HSE06 hybrid DFT gives Mo3WN4 (P-6m2) (-1.6% uniaxial strain along [11-20]) a calculated bandgap energy of 0.0 eV.

DFT (PBEsol) gives LuPdP (Amm2) a calculated bandgap energy of 0.0 eV.

DFT (PBEsol) gives hexagonal BaCdCO$_{3}$F$_{2}$ (No. 176) a calculated bandgap energy of 3.7 eV.

HISS gives trigonal TaNbCSe$_{2}$ (No. 156) a calculated bandgap energy of 0.0 eV.

HSE06 hybrid DFT predicts that CdO (P63/m) has a calculated bandgap energy of 1.5 eV. Experimentally, CdO (Fm-3m) has an optical gap of 2.5 eV.

LDA+U predicts that delafossite copper indium oxide (uniaxial strain ∥ [0001]: +1%, transverse dimensions constant) has a calculated bandgap energy of 0.4 eV.

r2SCAN meta-GGA predicts that Ti3Ga5 (Pmmm) has a calculated bandgap energy of 0.0 eV.

r2SCAN meta-GGA gives cubic Co$_{2}$AlSi (No. 225) (under biaxial strain of +1.6% in the (110) plane, other dimensions fixed) a calculated bandgap energy of 0.0 eV.

HISS gives tetragonal AgCuZnSiTe$_{4}$ (No. 82) a calculated bandgap energy of 1.3 eV.

HSE06 hybrid DFT gives orthorhombic Au$_{6}$LiAg (No. 65) (ε_[010] = -1.5%, uniaxial) a calculated bandgap energy of 0.0 eV.

HSE06 hybrid DFT gives monoclinic BiSb$_{3}$In$_{4}$O$_{12}$ (No. 6) a calculated bandgap energy of 3.0 eV.

M08-HX predicts that wurtzite-derived Zn$_{2}$PN$_{3}$ has a calculated bandgap energy of 7.2 eV. Measurements on Zn2PN3 (Cmc21) find an optical gap of 3.7 eV (at an unstated temperature, by diffuse reflectance spectroscopy, on a powder).

GLLB-SC predicts that orthorhombic BaSrMgAs$_{2}$ (No. 36) has a calculated bandgap energy of 2.2 eV.

rVV10 gives trigonal HfZrS$_{3}$Te (No. 156) (under biaxial strain of +1.5% in the (0001) plane, other dimensions fixed) a calculated bandgap energy of 0.0 eV.

evGW0@r2SCAN predicts that monoclinic ordered In$_{0.75}$Al$_{0.25}$P (No. 6) has a calculated bandgap energy of 2.0 eV. Experiment gives In0.75Al0.25P (alloy, P63mc) a band gap of 2.05 eV (nanostructure, 300 K, cathodoluminescence).

HSE06 hybrid DFT predicts that monoclinic Pb$_{4}$Cd$_{2}$Se$_{5}$S (No. 12) has a calculated bandgap energy of 0.9 eV.